Within HSE06, TlZn3GaO6 [R3m] is found to have a computed least direct gap of 2.03 eV.

Within HSE06, Rb2Hg3Se4 [Ibam] is found to have a computed least direct gap of 2.22 eV.

Within HSE06, SrGa2Te4 [Cccm] is found to have a computed least direct gap of 1.30 eV, a computed band gap with spin-orbit coupling of 0.97 eV, a density of 5.20 g/cm³ and an energy above competing phases of -27 meV/atom. In experiments on SrGa2Te4 (I4/mcm), the band gap is 0.93 eV (powder, 295 K, diffuse reflectance).

Within r²SCAN, HgZn2Se3 [Imm2] is found to have a computed least direct gap of 0.79 eV.

Within HSE06, CaAl2Se4 [Fddd] is found to have a computed least direct gap of 3.91 eV, a computed band gap with spin-orbit coupling of 3.78 eV, a density of 3.84 g/cm³ and an energy above competing phases of -20 meV/atom.

Within HSE06, Ba2PrSbO6 [R-3] (remark: 4f levels left out) is found to have a computed least direct gap of 5.81 eV.

Within r²SCANh, Mg3In2Se6 [R3] is found to have a computed least direct gap of 2.11 eV, a density of 4.16 g/cm³ and an energy above competing phases of 24 meV/atom.

ZnIn2SnO6 [Ibca] was studied in HSE06, where its computed least direct gap equals 2.60 eV and its computed band gap with spin-orbit coupling equals 2.60 eV.

Within HSE06, Mg2ZnP2 [P3m1] is found to have a computed least direct gap of 2.21 eV.

Within HSE06, ordered Mg0.5Zn0.5O [Pmc21] is found to have a computed least direct gap of 3.84 eV, a density of 4.26 g/cm³ and an energy above competing phases of 40 meV/atom. Experiment gives Mg0.5Zn0.5O (alloy, P63mc) a band gap of 4.5 eV (film).

Within HSE06, B1 lead monotelluride is found to have a computed least direct gap of 1.20 eV and a computed band gap with spin-orbit coupling of 0.25 eV. Experimentally, it has a smallest direct gap of 0.32 eV (rocksalt, 300 K) and a band gap of 0.32 eV (rock salt, 300 K, earlier experiment).

LiSi2P3 [Cc] was studied in HSE06, where its computed least direct gap equals 1.54 eV, its density equals 2.31 g/cm³ and its energy above competing phases equals 13 meV/atom.

Within HSE06, A-type yttrium(III) oxide is found to have a computed least direct gap of 6.03 eV and a computed band gap with spin-orbit coupling of 5.74 eV. Experimentally, Y2O3 (Ia-3) has a band gap of 5.6 eV (approximate value). Experimentally, Y2O3 (cubic, Ia-3) has a band gap of 5.6 eV.

Within HSE06, Cs2Pd3S4 [Fmmm] is found to have a computed least direct gap of 2.53 eV and a computed band gap with spin-orbit coupling of 2.39 eV.

Within HSE06, GaAlSbAs [R3m] is found to have a computed least direct gap of 0.22 eV and a computed band gap with spin-orbit coupling of 0.00 eV.

Within HSE06, Ca8Zn4Ge5Si3O28 [P1] is found to have a computed least direct gap of 5.41 eV.

Within HSE06, thallium(I) orthovanadate (Tl3VO4) [Imm2] is found to have a computed least direct gap of 3.58 eV and a computed band gap with spin-orbit coupling of 3.22 eV.

Within r²SCAN+rVV10, LiAgGa2S4 [I-4] is found to have a computed least direct gap of 2.58 eV.

Within HSEsol, calcium indium oxide (CaIn2O4) [Fd-3m] is found to have a computed least direct gap of 3.60 eV, a computed band gap with spin-orbit coupling of 3.60 eV, a density of 5.70 g/cm³ and an energy above competing phases of 10 meV/atom. Experimentally, CaIn2O4 (Pnma) has a band gap of 3.2 eV (powder, approximate, RuO2-loaded photocatalyst). Experimentally, CaIn2O4 (orthorhombic, Pnma) has a band gap of 3.88 eV (powder, diffuse reflectance).

wolframite-type indium orthovanadate was studied in HSE06, where its computed least direct gap equals 3.05 eV.

Within HSE06, Ag2Al2TeS3 [C2] is found to have a computed least direct gap of 2.64 eV, a density of 4.35 g/cm³ and an energy above competing phases of 40 meV/atom.

Pb2TeO5 [C2/c] was studied in HSE06, where its computed least direct gap equals 3.65 eV and its computed band gap with spin-orbit coupling equals 3.23 eV.

GaAlAsP [R3m] was studied in HSE06, where its computed least direct gap equals 2.23 eV.

Within HSE06, BaGd2Te4 [Pnma] is found to have a computed least direct gap of 1.46 eV.

Ga2SeS [Pnma] was studied in HSE06, where its computed least direct gap equals 2.12 eV.

Within r²SCAN+rVV10, Mg3SeS2 [Cc] is found to have a computed least direct gap of 3.71 eV.

Nb3SeI3Br4 [P3m1] was studied in rev-vdW-DF2, where its computed least direct gap equals 0.70 eV.

Pb3(BO3)2 [C2/m] was studied in HSE06, where its computed least direct gap equals 3.95 eV.

barium silicofluoride (BaSiF6) [R-3m] was studied in HSE06, where its computed least direct gap equals 10.04 eV, its computed band gap with spin-orbit coupling equals 10.04 eV, its density equals 4.35 g/cm³ and its energy above competing phases equals -121 meV/atom. As measured, it has a density of 4.279 g/cm³ (288 K).

AgCdAlTe3 [C2221] was studied in HSE06, where its computed least direct gap equals 1.87 eV.

Within HSE06, PbSnTe2 [P4/mmm] is found to have a computed least direct gap of 0.35 eV and a computed band gap with spin-orbit coupling of 0.00 eV.

thiazyl fluoride trimer (N3S3F3) [R-3] was studied in HSE06+D3, where its computed least direct gap equals 5.65 eV, its density equals 2.33 g/cm³ and its energy above competing phases equals 413 meV/atom. Measurements on N3S3F3 (P-421c) find a density of 2.326 g/cm³.